First-principles data

Crystal, Space group, System, Method, Remark, Result, expt.
Zr₂Te₄SeS, "Pm, #6", -, r2SCAN+D3(BJ), -, volume per atom 27 Å³/atom, -
Rh₃CuIn₄, "P4/mmm, #123", -, hybrid DFT (HSE06), -, volume per atom 16 Å³/atom, -
PtAl₄Ga, "P4/mmm, #123", -, r2SCAN+rVV10, -, density of states N(E) averaged over approximately EF ± 0.2 eV 0.251 states/eV per atom, -
Sn₂Pb₂S₂TeSe, "Pm, #6", +1.2% [100] uniaxial strain, rVV10, without LO-TO splitting, ω_max(Γ) 241 cm-1, -
ordered Ge₀.₇₅Si₀.₂₅O₂, "Immm, #71", -, DFT (PBEsol), -, lowest optical phonon frequency at Γ (imaginary shown as negative) 165.0 cm-1; directionally averaged lattice thermal conductivity κL at 300 K 32.29 W/(m·K); directionally averaged lattice thermal conductivity at 300 K without isotope scattering 33.65 W/(m·K), -
ordered Hf₀.₅Ti₀.₅Fe₅, "C2/m, #12", -, PET-OMat-S (machine-learned potential), -, E_form -0.1 eV per atom, -
K₂ScSbTe₃S, "Pm, #6", +1.2% [001] uniaxial strain, DFT (PBEsol), without LO-TO splitting, ω_max(Γ) 243 cm-1, -
SiSnO4, P21/c, -, DFT (r2SCAN), -, theoretical band gap 2.9 eV, -
NiAs-type titanium(II) selenide, -, (11-20) in-plane biaxial strain of +1%, hybrid DFT (HSE06), -, volume per atom 17 Å³/atom, unstrained TiSe (P63/mmc): volume 17.06 Å³/atom (diffraction)
ordered Zr₀.₇₅Ti₀.₂₅O₂, "P-43m, #215", (001) in-plane biaxial strain of -0.8%, SevenNet-l3i5 (machine-learned potential), -, elastic strain energy 1.588 meV/atom; ⟨σ∥⟩ (tension positive) -2.828 GPa, -
Ag2TeI4, I4/m, -, optB88-vdW, -, E_form -0.4 eV per atom, -
Y₃ZnGa₃Ge₂, "P-62m, #189", -, MACE-MPA-0 (machine-learned potential), -, E_form -0.6 eV per atom, -